Computed values

ordered AlSb0.75As0.25 in Amm2, (001) in-plane biaxial strain of -0.8%; PET-OMAD-S (machine-learned potential) (remark: without LO-TO splitting); highest zone-center phonon: 351 cm-1
HfTa3Si4 in Pmm2; MACE-MPA-0 (machine-learned potential) (remark: without LO-TO splitting); highest zone-center phonon: 344 cm-1
MgCu3O4 (magnesium copper oxide) in P3m1; MACE-MPA-0 (machine-learned potential) (remark: without LO-TO splitting); highest zone-center phonon: 522 cm-1
rutile tin dioxide in P42/mnm, biaxially strained by +2% in the (001) plane, cell otherwise fixed; MACE-MPA-0 (machine-learned potential) (remark: without LO-TO splitting); highest zone-center phonon: 661 cm-1 [experiment: unstrained SnO2 (rutile, P42/mnm): highest zone-centre phonon = 779.2 cm⁻¹ (powder, Raman)]
zinc telluride in P6422; PET-MAD-S 1.6 (machine-learned potential) (remark: without LO-TO splitting); highest zone-center phonon: 189 cm-1 [experiment: ZnTe (zinc blende, F-43m): highest zone-centre phonon = 177 cm⁻¹ (single crystal, 300 K, off-resonance Raman)]
iridium oxide in P42/mnm, (001) in-plane biaxial strain of +1.5%; vdW-DF-C09 (remark: without LO-TO splitting); highest zone-center phonon: 732 cm-1 [experiment: unstrained IrO2 (rutile, P42/mnm): highest zone-centre phonon = 752 cm⁻¹ (A1g, highest of Raman-active modes only, Raman scattering)]
Pd2MgNiO4 (palladium magnesium nickel oxide) in C2/m; PET-OMat-S (machine-learned potential) (remark: without LO-TO splitting); highest zone-center phonon: 613 cm-1
Pd3NiGe2Si2 in Pm; MACE-MPA-0 (machine-learned potential) (remark: without LO-TO splitting); highest zone-center phonon: 338 cm-1
TiBiCo2O6 (titanium bismuth cobalt oxide) in R3; PET-OMat-S (machine-learned potential) (remark: without LO-TO splitting); highest zone-center phonon: 616 cm-1
tin in P63/mmc; GGA-PBE (remark: without LO-TO splitting); highest zone-center phonon: 179 cm-1 [experiment: Sn (beta-Sn, body-centred tetragonal, I41/amd): highest zone-centre phonon = 125.1 cm⁻¹ (300 K, Raman scattering)]
beta-gallium(II) sulfide in P63/mmc, biaxially strained by +4.5% in the (0001) plane, cell otherwise fixed; PBE+D3(BJ) (remark: without LO-TO splitting); highest zone-center phonon: 329 cm-1 [experiment: unstrained GaS (layered hexagonal, P63/mmc): highest zone-centre phonon = 359 cm⁻¹ (Raman spectroscopy)]
B1 silver chloride, fixed NaCl cell; GGA-PBE (remark: without LO-TO splitting); highest zone-center phonon: 69 cm-1 [experiment: unstrained AgCl (Fm-3m): highest zone-centre phonon = 105 cm⁻¹ (290 K, far-infrared reflection)]
Li3TaNb2O9 (lithium tantalum niobium oxide) in Cmmm; SevenNet-0 (machine-learned potential) (remark: without LO-TO splitting); highest zone-center phonon: 930 cm-1
ordered Ba0.5Ca0.5HfO3 in P4/mmm; SevenNet-l3i5 (machine-learned potential) (remark: without LO-TO splitting); highest zone-center phonon: 797 cm-1
intermetallic LaCu2 in P6/mmm, under 2 GPa; PET-OMat-S (machine-learned potential) (remark: without LO-TO splitting); highest zone-center phonon: 186 cm-1
YGaAlN3 in I4mm; SevenNet-0+D3(BJ) (machine-learned potential) (remark: without LO-TO splitting); highest zone-center phonon: 735 cm-1
PbGeO4 in I41md; MACE-MPA-0 (machine-learned potential) (remark: without LO-TO splitting); highest zone-center phonon: 681 cm-1
rocksalt magnesium sulfide, +5.4% shear, axes [001] and [110]; GGA-PBE (remark: without LO-TO splitting); highest zone-center phonon: 224 cm-1 [experiment: unstrained MgS (Fm-3m): highest zone-centre phonon = 240 cm⁻¹ (infrared spectroscopy)]
MgCoPCl in I-4m2; MACE-MPA-0 (machine-learned potential) (remark: not the ground state; without LO-TO splitting); highest zone-center phonon: 386 cm-1
ordered Ge0.75Si0.25 in P3m1; MACE-MPA-0 (machine-learned potential) (remark: without LO-TO splitting); highest zone-center phonon: 340 cm-1
cupric oxide in P42/mmc, uniaxial strain ∥ [110]: -2%; GGA-PBE (remark: without LO-TO splitting); highest zone-center phonon: 516 cm-1 [experiment: unstrained CuO (monoclinic tenorite, C2/c): highest zone-centre phonon = 633.5 cm⁻¹ (powder, in situ Raman)]
rock-salt TiN in Fm-3m; revPBE (remark: without LO-TO splitting); highest zone-center phonon: 492 cm-1
Ta8C5 (tantalum carbide) in R-3m; SevenNet-l3i5 (machine-learned potential) (remark: without LO-TO splitting); highest zone-center phonon: 623 cm-1
ordered GaAs0.875P0.125 in P3m1, (0001) in-plane biaxial strain of -1.6%; GFN1-xTB (tight binding) (remark: without LO-TO splitting); highest zone-center phonon: 323 cm-1